Computed values

sodium ditungstate [Cmce, no. 64] was studied in revPBE+D3 (remark: D3 may have made this false), where its clamped-ion dielectric permittivity ε(∞) equals 3.19.
orthorhombic germanium selenide was studied in revPBE+D3 (remark: D3 may have made this false), where its clamped-ion dielectric permittivity ε(∞) equals 16.2.
Within BLYP, rock-salt CaS [Fm-3m] is found to have a clamped-ion dielectric permittivity ε(∞) of 4.80.
In experiments on InP (F-43m), the electronic permittivity is 9.52 (300 K). Within r²SCAN+rVV10, zinc-blende indium phosphide is found to have a clamped-ion dielectric permittivity ε(∞) of 9.58.
Within BLYP, double perovskite barium magnesium tungstate [Fm-3m, no. 225] is found to have a clamped-ion dielectric permittivity ε(∞) of 4.38.
Within RPBE, monazite neodymium phosphate is found to have a clamped-ion dielectric permittivity ε(∞) of 3.44.
fergusonite lanthanum niobate was studied in PBE0, where its clamped-ion dielectric permittivity ε(∞) equals 4.12.
Within GGA-PBEsol, alpha-lithium zinc phosphate is found to have a clamped-ion dielectric permittivity ε(∞) of 2.71.
Within PBE+D3, 1:2 ordered perovskite barium magnesium niobate is found to have a clamped-ion dielectric permittivity ε(∞) of 4.86.
When Si (Fd-3m) is measured, the electronic permittivity is 11.8 (from refractive index extrapolated to long wavelength). Within r²SCANh, c-silicon is found to have a clamped-ion dielectric permittivity ε(∞) of 11.1.
Ba3MgSb2O9 [P63/mmc, no. 194] was studied in r²SCAN+D3, where its clamped-ion dielectric permittivity ε(∞) equals 3.70.
When RbF (Fm-3m) is measured, the electronic permittivity is 1.93 (NaCl structure, 290 K). Within PBE+D3, rock-salt rubidium fluoride is found to have a clamped-ion dielectric permittivity ε(∞) of 2.09.
In experiments on Sb2S3 (Pnma), the electronic permittivity is 7.2 (orthorhombic, in the basal plane). Within r²SCAN, stibnite (antimony trisulfide) is found to have a clamped-ion dielectric permittivity ε(∞) of 9.91.
Experiment gives CaCO3 (R-3c) an electronic permittivity of 2.63 (in the basal plane, infrared reflectance). Within revPBE+D3, calcite calcium carbonate is found to have a clamped-ion dielectric permittivity ε(∞) of 2.72.
Within revPBE+D3, alpha-Bi2O2(SeO3) is found to have a clamped-ion dielectric permittivity ε(∞) of 5.19.
beta-potassium chromate was studied in BLYP (remark: it relaxed far from the starting structure), where its clamped-ion dielectric permittivity ε(∞) equals 2.59.